| Crystal | Symmetry | Case | Theory | Remark | Result | expt. |
|---|---|---|---|---|---|---|
| orthorhombic AlGa$_{3}$PAs$_{3}$ | Amm2, No. 38 | uniaxial strain ∥ [010]: +0.8% | DFT (LDA) | - | average volume per atom 21.7 Å³/atom | - |
| tetragonal Al$_{2}$AgCo$_{2}$Ni | P$\bar{4}$m2, No. 115 | - | DFT (LDA) | - | electronic DOS in a window of about ±0.4 eV centered on the Fermi energy 1.119 states/eV per atom; spin polarisation of the electronic states near the Fermi level -59.07 %; highest spin magnetic moment among all atomic sites 1.803 μ_B | - |
| tetragonal Zn$_{3}$SiO$_{5}$ | P4/nmm, No. 129 | - | MACE-MPA-0 (machine-learned potential) | - | lowest Γ-point phonon frequency excluding acoustic modes (imaginary reported as negative) -145.1 cm-1 | - |
| hexagonal ZrSiC$_{2}$ | P6$_{3}$mc, No. 186 | uniaxial strain ∥ [0001]: -2.25% | r²SCAN+D3(BJ) | - | lowest Γ-point phonon frequency excluding acoustic modes (imaginary reported as negative) 24.23 cm-1 | - |
| rhombohedral ZrTaSi$_{2}$ | R$\bar{3}$m, No. 166 | - | DFT-PBEsol | without LO-TO splitting | maximum zone-center phonon frequency (no LO-TO splitting) 371 cm-1 | - |
| monoclinic NiCdMg$_{4}$O$_{6}$ | P2/m, No. 10 | - | PET-OMat-S (machine-learned potential) | without LO-TO splitting | maximum zone-center phonon frequency (no LO-TO splitting) 604 cm-1 | - |
| orthorhombic Zn$_{2}$CrTe$_{3}$ | Imm2, No. 44 | at a pressure of 3 GPa | DFT-PBE | - | electronic DOS in a window of about ±0.2 eV centered on the Fermi energy 0.386 states/eV per atom; spin polarisation of the electronic states near the Fermi level 100 %; highest spin magnetic moment among all atomic sites 3.578 μ_B | - |
| orthorhombic silver nitrite | Imm2, No. 44 | uniaxially strained by +2.4% along [100], zero transverse strain | HSE06@PBE | - | calculated minimum direct energy gap 3.411 eV | - |
| rhombohedral cadmium(II) chloride | R$\bar{3}$m, No. 166 | - | PBE+D3(BJ) | - | calculated minimum direct energy gap 3.620 eV | band gap = 6.4 eV (single crystal, near-normal-incidence reflectance) |
| hexagonal dipotassium disulfide | P6$_{3}$/mmc, No. 194 | - | DFT-PBEsol | - | density 2.021 g cm⁻³; average distance from each atom to its closest neighbor 2.670 Å; unit cell dimension a 5.023 Å; lattice parameter c 10.70 Å; average K-site bond length (6 nearest neighbors) 3.203 Å | KS (P-62m): density = 1.973 g/cm³ |
| Na2AgI3 | P-3m1 | - | DFT (LDA) | doubtful: it includes the strain energy of another functional's geometry | formation energy -1.12 eV atom⁻¹ | - |
| Mn2CoNi | Pmmm | -1.2% biaxial strain in the (010) plane | MEAM (force field) | - | average volume per atom 11.4 Å³/atom | - |
| orthorhombic VTa$_{2}$N$_{3}$ | Immm, No. 71 | - | DFT-PBEsol | - | density 12.68 g cm⁻³; average distance from each atom to its closest neighbor 2.123 Å; unit cell dimension a 3.042 Å; cell length b 4.305 Å; lattice parameter c 9.095 Å; average Ta-site bond length (6 nearest neighbors) 2.165 Å | - |
| MnP-type platinum silicide | - | uniaxial strain ∥ [010]: +2% | DFT-PBE | - | electronic DOS in a window of about ±0.2 eV centered on the Fermi energy 0.233 states/eV per atom; strain energy E$_{s}$ 3.175 meV/atom; uniaxial normal stress (compression negative) 3.287 GPa | - |
| trigonal Zn$_{4}$CdS$_{5}$ | P3m1, No. 156 | +1% (0001) biaxial strain | DFT (r2SCAN) | - | average volume per atom 20.9 Å³/atom | - |
| corundum-type indium(III) oxide | R$\bar{3}$c, No. 167 | uniaxial strain ∥ [11$\bar{2}$0]: +1.5% | DFT-PBEsol | - | calculated band gap 1.03 eV | unstrained In2O3 (corundum (α), R-3c): optical gap = 3.7 eV |
| trigonal Al$_{3}$GaN$_{4}$ | P3m1, No. 156 | +1.5% (0001) biaxial strain | MACE-MPA-0 (machine-learned potential) | - | strain energy E$_{s}$ 6.291 meV/atom; average in-plane stress (tensile positive) 6.009 GPa | - |
| rhombohedral MoSTe | R3m, No. 160 | - | PBE+D3(BJ) | - | unit cell dimension a 3.322 Å; lattice parameter c 19.08 Å; density 6.982 g cm⁻³; average distance from each atom to its closest neighbor 2.514 Å; shortest Mo–neighbor distance in the first coordination shell 2.418 Å; distance from Mo to its farthest first-shell neighbor 2.707 Å | - |
| cubic Co$_{3}$Fe | Pm$\bar{3}$m, No. 221 | - | DFT-PBEsol | - | electronic DOS in a window of about ±0.2 eV centered on the Fermi energy 1.061 states/eV per atom; spin polarisation of the electronic states near the Fermi level -64.99 %; highest spin magnetic moment among all atomic sites 2.584 μ_B | - |
| trigonal AlMo$_{2}$Zr$_{3}$N$_{6}$ | P3m1, No. 156 | uniaxial strain ∥ [0001]: +3% | PET-OMAD-S (machine-learned potential) | - | average volume per atom 10.8 Å³/atom | - |
| cubic PdMo$_{3}$ | Pm$\bar{3}$m, No. 221 | - | MACE-MPA-0 (machine-learned potential) | - | lowest Γ-point phonon frequency excluding acoustic modes (imaginary reported as negative) 129.7 cm-1 | - |
| W3MoS6Te2 | Pm | -0.75% biaxial strain in the (001) plane | PET-OMAD-S+D3(BJ) (machine-learned potential) | - | strain energy E$_{s}$ 1.589 meV/atom; average in-plane stress (tensile positive) -1.877 GPa | - |
| B$_{2}$PN | - | sheet, uniaxial strain of -1.6% parallel to the shortest primitive vector | LAK | - | electron affinity χ 2.88 eV | - |
| ilmenite-type MgSnO3 | R-3 | - | PBE0@PBE | - | calculated minimum direct energy gap 5.293 eV | - |